DFT results

We ran r²SCAN on Ti2NbMoN4 in P-6m2 and found that its ρab (phonon-limited, 300 K) is 51.31 μΩ·cm, its phonon contribution to the c-axis resistivity at room temperature is 683.3 μΩ·cm, its λe-ph is 0.607 and its mean free path le of conduction electrons at room temperature is 2.086 nm.
When SrCd2Bi2 in P-3m1 is calculated with BEEF-vdW, the Debye characteristic temperature from elastic data is 133.2 K.
We ran evGW0@r2SCAN on Bi4O7 in P-1, no. 2 (+2% (001) biaxial strain) and found that its computed energy gap is 2.4 eV. In experiments on unstrained Bi4O7 (P-1), the band gap is 1.89 eV (optical gap quoted from earlier work).
We ran GGA-PBEsol on CdLiSeI in R3m, no. 160 and found that its conduction-band effective mass is 0.14 m0.
When WGeSi in Cmmm, no. 65 is calculated with PET-OMat-S (machine-learned potential), the formation energy from the elements is -0.1 eV/atom.
When NbHf2VC4 in Pmmm, no. 47 is calculated with MACE-MPA-0 (machine-learned potential), the formation energy from the elements is -0.7 eV/atom.
When carbon disulfide in R-3c, no. 167 (P = 2 GPa) is calculated with r2SCAN+D3(BJ) (remark: without LO-TO splitting), the highest optical phonon frequency at Γ is 1592 1/cm. In experiments on CS2 (Cmce) at ambient pressure, the highest zone-centre phonon is 1530 cm⁻¹ (ATR infrared).
We ran r²SCAN on Rh2Pd in Immm, no. 71 and found that its ρ is 12.26 g/cc, its mean distance to the closest neighbouring atom is 2.685 Å, its unit cell dimension a is 2.725 Å, its b is 3.815 Å, its lattice parameter c is 8.137 Å and its average Pd-site bond length (12 nearest neighbors) is 2.716 Å.
When Ga4SnSb2Se in I-42m is calculated with DFT-LDA, the formation energy from the elements is -0.2 eV/atom.
We ran PET-OMAD-S (machine-learned potential) on YCuSTe in R-3m (remark: without LO-TO splitting) and found that its highest optical phonon frequency at Γ is 297 1/cm.
We ran GGA-PBEsol on Ga2CuAgTe3S in Cm, no. 8 (remark: without LO-TO splitting) and found that its highest optical phonon frequency at Γ is 308 1/cm.
When AgPt in P-6m2, no. 187 is calculated with r²SCAN, the volume is 16 Å^3/atom.